First-principles data

When O5 Sr3 Ta1 (R$\bar{3}$) is calculated with r2SCAN, the cell volume per atom is 16 Å^3/atom. When Co4 Ga1 Mn4 Ti7 (P$\bar{4}$3m) is calculated with r2SCAN, the cell volume per atom is 13 Å^3/atom. We ran r2SCAN on La1 Pd6 Si3 (Pnma) and found that its cell volume per atom is 17 Å^3/atom. We ran r2SCAN on CaC2As2 (R3m) and found that its cell volume per atom is 19 Å^3/atom. When In3 La1 O6 (P2$_1$/c) is calculated with r2SCAN, the cell volume per atom is 14 Å^3/atom. When Co2 Mn3 Ti5 (R$\bar{3}$m) is calculated with r2SCAN, the cell volume per atom is 13 Å^3/atom. When hexagonal gadolinium oxide is calculated with r2SCAN, the cell volume per atom is 14 Å^3/atom. As measured, Gd2O3 (Ia-3) has a volume of 15.70 Å³/atom (diffraction). We ran r2SCAN on Mn1 Si2 W4 (C2/m) and found that its cell volume per atom is 14 Å^3/atom. When Ge1 Pd1 S6 Sb2 (C2/m) is calculated with r2SCAN+rVV10, the cell volume per atom is 23 Å^3/atom. When Ca4SnO5 (P21/m) is calculated with r2SCAN, the cell volume per atom is 15 Å^3/atom. We ran r2SCAN+rVV10 on Ag2 In1 O6 Sb1 (Fmmm) and found that its cell volume per atom is 13 Å^3/atom. When LiBe2AlO4 (P3m1) is calculated with r2SCAN, the cell volume per atom is 7 Å^3/atom. We ran r2SCAN on Ge2 La2 Pt1 (Cmcm) and found that its cell volume per atom is 25 Å^3/atom. We ran r2SCAN+rVV10 on FeTiAsSe2 (P21/m) and found that its cell volume per atom is 19 Å^3/atom. We ran r2SCAN+rVV10 on Au3 Ta1 (Pm$\bar{3}$m) and found that its cell volume per atom is 18 Å^3/atom. We ran r2SCAN+rVV10 on Ge1 S6 Ti2 Zn1 (Imma) and found that its cell volume per atom is 19 Å^3/atom. We ran r2SCAN on B2 Ru2 Sm1 (Fddd) and found that its cell volume per atom is 15 Å^3/atom. When Fe6 Ga1 Sn2 Ta3 (Immm) is calculated with r2SCAN, the cell volume per atom is 14 Å^3/atom. When Ag1 K1 O2 Tm1 (P2$_1$/m) is calculated with r2SCAN, the cell volume per atom is 16 Å^3/atom. We ran r2SCAN on Cu1 O6 Pt2 Sc1 (P$\bar{1}$) and found that its cell volume per atom is 11 Å^3/atom. We ran r2SCAN on Au2Al3Si5 (P2/c) and found that its cell volume per atom is 19 Å^3/atom. When cadmium telluride (R$\bar{3}$) is calculated with r2SCAN+rVV10, the cell volume per atom is 39 Å^3/atom. In the lab, CdTe (F-43m) shows a volume of 34.01 Å³/atom (diffraction). When SrTeF6 (P21/c) is calculated with r2SCAN, the cell volume per atom is 17 Å^3/atom. When In3 O6 W1 (R$\bar{3}$) is calculated with r2SCAN, the cell volume per atom is 17 Å^3/atom.